When the (11-20) surface of Al2O3 (R-3) (9.6 Å film) is calculated with PBE0@PBE, the theoretical band gap is 6.21 eV. Measurements on bulk Al2O3 (α, R-3c) find a band gap of 8.8 eV (300 K). We ran PBE on the (110) surface of tetragonal Fe-Ni compound Fe2Ni (No. 139) (d_slab = 5.3 Å) and found that its theoretical band gap is 0.00 eV. We ran PBE on tetragonal ordered Mg0.5Cd0.5F2 (No. 123) and found that its theoretical band gap is 3.95 eV. We ran r2SCAN+D3(BJ) on a 2D sheet of monoclinic MoW2S5Se (No. 8) (2-layer) and found that its theoretical band gap is 1.25 eV. We ran HSE06@PBE on a 2D sheet of rhombohedral lead bromide (PbBr2) (No. 166) (2-layer) and found that its theoretical band gap is 3.51 eV. In the lab, bulk PbBr2 (Pnma) shows a band gap of 4.23 eV (from exciton spectrum). We ran rev-vdW-DF2 on a sheet of SnGeS2TeSe and found that its theoretical band gap is 0.00 eV. We ran revTPSS on the (110) surface of tetragonal tin hafnium oxide (SnHfO4) (No. 109) (d_slab = 9.7 Å) and found that its theoretical band gap is 2.58 eV. When a (001) film of Al2Si2O7 (about 9 Å thick (on the ordered crystal's own axes), with Ga for the outermost Al) is calculated with PW91, the theoretical band gap is 4.16 eV. When the (100) surface of orthorhombic TiSiO4 (No. 31) (d_slab = 7.0 Å) is calculated with PBEsol, the theoretical band gap is 1.58 eV. We ran RPBE on monoclinic gallium scandium aluminum oxide (GaScAl2O6) (No. 14) and found that its theoretical band gap is 2.69 eV. When a (11-20) film of CdGeN2 (about 8 Å thick (on the ordered crystal's own axes), with Zn for the outermost Cd) is calculated with HSEsol (remark: doubtful: the step to a band edge, which was taken from another method's bands, may not hold here), the theoretical band gap is 0.68 eV. When the (010) surface of monoclinic niobium vanadium oxide (NbVO5) (No. 8) (d_slab = 7.4 Å) is calculated with PBE, the theoretical band gap is 1.86 eV. When the (110) surface of zinc-blende ZnO (d_slab = 6.4 Å) is calculated with HSE06@PBE, the theoretical band gap is 3.01 eV. As measured, bulk ZnO (zinc blende, F-43m) has a band gap of 3.27 eV. We ran HSE06 on wurtzite InN (P63mc) and found that its theoretical band gap is 0.75 eV. Experimentally, InN (P63mc) has a band gap of 0.7 eV (photoluminescence). When a 2D sheet of monoclinic MoSeS (No. 12) (2-layer) is calculated with r2SCAN+D3(BJ), the theoretical band gap is 1.33 eV. As measured, MoSeS (P3m1) has an optical gap of 1.78 eV (film, 1 layer, 0 K, photoluminescence of the neutral exciton). When the (100) surface of tetragonal gadolinium palladium phosphide (GdPd2P2) (No. 139) (d_slab = 8.2 Å) is calculated with PBE+U, the theoretical band gap is 0.00 eV. When orthorhombic yttrium scandium boride (YScB4) (No. 47) is calculated with PBE, the theoretical band gap is 0.00 eV. We ran PBE0@PBE on the (010) surface of InGa3P4 (Cm) (7.8 Å film) and found that its theoretical band gap is 2.60 eV. When the (11-20) surface of trigonal Ga2NP (No. 156) (d_slab = 5.3 Å) is calculated with r2SCAN+D4, the theoretical band gap is 1.35 eV. When a sheet of PbSiAsSb (R3m) (1 layer) is calculated with HSE06@PBE, the theoretical band gap is 1.00 eV. When a 2D sheet of monoclinic PtTaAs2Br2 (No. 6) (2-layer) is calculated with PBE+D3(BJ), the theoretical band gap is 0.00 eV. We ran HSEsol on the (010) surface of monoclinic Li4GeSiS6 (No. 8) (d_slab = 17.7 Å) and found that its theoretical band gap is 3.41 eV. We ran HSEsol on the (110) surface of tetragonal ordered Sc0.5Al0.5N (No. 123) (d_slab = 8.6 Å) and found that its theoretical band gap is 2.55 eV. We ran HSE06 on the (11-20) surface of trigonal HgCdSSe (No. 156) (d_slab = 4.2 Å) and found that its theoretical band gap is 2.77 eV.